Computed values

According to PBEsol+DMFT at 600 K with a fixed double counting, tetragonal Mn2CoCuSb2 [P-4m2, No. 115] (double counting: fixed, kelvin: 600) has a minimum of the magnetic-ion character at the VBM and at the CBM (DMFT, 0 if gapless or if the gap is set by a wide band) of 0.0 %. According to PBEsol+DMFT at 600 K with J = 0.85 eV and a fixed double counting, 1T-VS2 [P-3m1, No. 164] (j: 0.85, double counting: fixed, kelvin: 600) has a minimum of the magnetic-ion character at the VBM and at the CBM (DMFT, 0 if gapless or if the gap is set by a wide band) of 0.0 %. At the PBE level, orthorhombic ZrCoGa [Pnma, No. 62] shows a total magnetic moment per atom of 0.00 Bohr magnetons per atom. At the r²SCAN+U fit to orders, Monte Carlo level, rhombohedral Ac4NiMn3O12 [R-3, No. 148] shows a TC (energy-mapping method) of 443 K. According to r²SCAN, tetragonal Ba2CuO2(CO3) [P-421m, No. 113] has a mass density of 5.59 g/cm3, an energy above the convex hull of competing phases of 20 meV atom⁻¹ and a cohesive energy per atom of 5.48 eV atom⁻¹. At the r²SCANh level, orthorhombic Li8Be3Ge4O15 [Cmc21, No. 36] shows a total magnetic moment per atom of 0.00 Bohr magnetons per atom. According to PBE, monoclinic B2O3 [C2, No. 5] (spin polarisation off) has a cell volume per atom of 28.6 Å³ per atom. Experimentally, B2O3 (P3121) has a volume of 9.05 Å³/atom (diffraction). According to HSE06, orthorhombic CoSbSe [Pmn21, No. 31] has a computed bandgap of 0.26 eV.